Calculated properties

ZrTeS4, sheet by HISS → E_vac − E_VBM 6.64 eV
MgMoO4 (Cmcm) by DSH → calculated largest E_g near the Fermi energy 7.535 eV, calculated HOMO-LUMO gap 7.535 eV [experiment: MgMoO4 (C2/m): band gap = 4.97 eV (single crystal, optical absorption edge)]
Mg-Mn-Rh-Pt compound MgMnRhPt (F-43m, No. 216) by TASK → D(E) averaged from about 0.2 eV below to about 0.2 eV above E_F 0.283 states/eV per atom, average v_F 8.184 10⁵ m/s, spin polarization near E_F -2.93 %, max. atomic spin moment m_s 4.177 Bohr magnetons
Ru-Pt-Al compound Ru2PtAl3 (Cmmm, No. 65) by PET-OMat-S (machine-learned potential) → modulus of rigidity (Hill average) 106.0 GPa, VRH Young's modulus 269.1 GPa, VRH Poisson's ratio 0.270, polycrystalline longitudinal elastic wave velocity v_l 5.911 km/s, polycrystalline shear wave velocity 3.321 km/s, Debye temperature from elastic constants 459.0 K
La-Zr-Pd compound LaZrPd6 (P4/mmm, No. 123), neutral Vac_Pd (next to 4 La and 8 Pd), pure-element reservoirs, 32-atom supercell by r²SCAN → formation energy E_f 1.31 eV
AgBi2F8 (C2/m), (110) surface, 7.0 Å film by GAM → vacuum work function 6.69 eV
Pt-Pd-Sn compound Pt2PdSn6 (P-3m1, No. 164), (10-10) facet, d_slab = 15.7 Å by v2-sregTM → vacuum work function 4.43 eV
BrClI2Zr2 (P1, No. 1) by rVV10 → mean atomic volume 29.7 A^3/atom